Simulation summary

Within SCAN, the (001) rock-salt magnesium monoxide surface (4.3 Å thick film) is found to have a computed band gap of 3.97 eV. As measured, bulk MgO (Fm-3m) has a band gap of 7.8 eV (direct). the (010) Pb3S2Se surface (Immm) (12.0 Å thick film) was studied in DFT-PBEsol, where its computed band gap equals 1.01 eV. Within DFT-HSE06, platinous sulfide (P42/mmc) is found to have a computed band gap of 1.63 eV. Experiment gives it an optical gap of 0.8 eV (298 K). An atomically thin sheet of In2Se5 was studied in DFT-PBEsol, where its computed band gap equals 1.18 eV. Within HSE06@PBE, PdPtK4 (R-3m) is found to have a computed band gap of 1.13 eV. ZnCdMgO3 (P3m1) was studied in HSE06@PBE, where its computed band gap equals 2.51 eV. Within HSE06@PBE, In3P2As (Imm2) is found to have a computed band gap of 0.86 eV. the (100) PdRuGdSi2 surface (I-4m2) (4.1 Å thick film) was studied in DFT-PBE, where its computed band gap equals 0.00 eV. Within HSE06@PBE, Li2TaSbO6 (R-3) is found to have a computed band gap of 4.67 eV. Within DFT-HSE06, PbSiC2 (P3m1) is found to have a computed band gap of 1.45 eV. Hf2Se3S (P-3m1) was studied in LAK, where its computed band gap equals 0.84 eV. In the lab, Hf2Se3S (alloy, P-3m1) shows a band gap of 1.35 eV (300 K, optical absorption edge). zinc-blende InP (F-43m) was studied in HSE06@PBE, where its computed band gap equals 1.07 eV. In experiments on InP (F-43m), the band gap is 1.34 eV (298 K).